Calculated properties

demicheleite-(I) (BiSI) (Pnma) was studied in DFT (PBEsol), where its computed widest gap near the Fermi level equals 1.713 eV and its computed gap between filled and empty levels equals 1.713 eV. Measurements on BiSI (Pnma) find an optical gap of 1.58 eV (light polarised E perpendicular to c).

Within r2SCAN+D3(BJ), V_O (q = 0) (site 2 of 2) in AlSc3O6 (R3) (40-atom supercell) is found to have a computed widest gap near the Fermi level of 3.072 eV and a computed gap between filled and empty levels of 1.758 eV.

Al_In (q = 0) in InAlCdTe4 (I-4) (35-atom supercell) was studied in HSE06@PBE, where its computed widest gap near the Fermi level equals 2.134 eV and its computed gap between filled and empty levels equals 2.134 eV.

Within HSE06@PBE, MgSiO3 (R32) is found to have a computed widest gap near the Fermi level of 6.766 eV and a computed gap between filled and empty levels of 6.766 eV. When MgSiO3 (enstatite, Pbca) is measured, the band gap is 8.8 eV (300 K, normal-incidence specular reflectance).

Within r2SCAN+D3(BJ), Ge3N4 (P31c) is found to have a computed widest gap near the Fermi level of 2.773 eV and a computed gap between filled and empty levels of 2.773 eV.

In_Cd (site 2 of 2) in Cd2Mg2SeTe3 (Cm) (25% In doping) was studied in r2SCAN meta-GGA, where its computed widest gap near the Fermi level equals 1.010 eV and its computed gap between filled and empty levels equals 0.000 eV.

Within PBE0, Sn3SiC4 (P-43m) is found to have a computed widest gap near the Fermi level of 3.144 eV and a computed gap between filled and empty levels of 3.144 eV.

Within HSE06@PBE, N_O (site 2 of 5) in GeSiO4 (C2) (1 of 24 replaced) (remark: doubtful) is found to have a computed widest gap near the Fermi level of 3.228 eV.

A neutral Mg vacancy (site 2 of 2) in CaMg3H8 (Immm) (24-atom cell) was studied in r2SCAN+D3(BJ), where its computed widest gap near the Fermi level equals 2.314 eV and its computed gap between filled and empty levels equals 2.314 eV.

V_Zr (q = 0) in ferroelectric orthorhombic ZrO2 (24-atom supercell) was studied in DFT-LDA, where its computed widest gap near the Fermi level equals 3.234 eV and its computed gap between filled and empty levels equals 0.000 eV. When undoped ZrO2 (phase not stated) is measured, the band gap is 5.8 eV.

Within r2SCAN meta-GGA, a neutral Rb vacancy in RbCaF3 (Pm-3m) (40-atom cell) is found to have a computed widest gap near the Fermi level of 7.456 eV and a computed gap between filled and empty levels of 0.000 eV. As measured, undoped RbCaF3 (Pm-3m) has a band gap of 10.9 eV.

A neutral Se vacancy in skippenite (Bi2Se2Te) (R-3m) (35-atom cell) was studied in HSE06 hybrid DFT, where its computed widest gap near the Fermi level equals 0.739 eV and its computed gap between filled and empty levels equals 0.739 eV. Experiment gives undoped Bi2Se2Te (alloy, R-3m) a band gap of 0.25 eV (ARPES at 10-80 K).

Pb_Sb (site 2 of 2) in a sheet of BiSb3O4Br4 (1 of 6 replaced) was studied in r2SCAN meta-GGA, where its computed widest gap near the Fermi level equals 2.123 eV and its computed gap between filled and empty levels equals 0.000 eV.

Within DFT (PBE), Pb3S2Se (P-3m1) is found to have a computed widest gap near the Fermi level of 0.246 eV and a computed gap between filled and empty levels of 0.246 eV.

MgZnSnO4 (Imma) was studied in DFT (PBEsol), where its computed widest gap near the Fermi level equals 1.451 eV and its computed gap between filled and empty levels equals 1.451 eV.

As substituting for S (site 2 of 4) in InGa3S4 (P3m1) (1 in 16) was studied in vdW-DF-cx, where its computed widest gap near the Fermi level equals 0.897 eV and its computed gap between filled and empty levels equals 0.000 eV.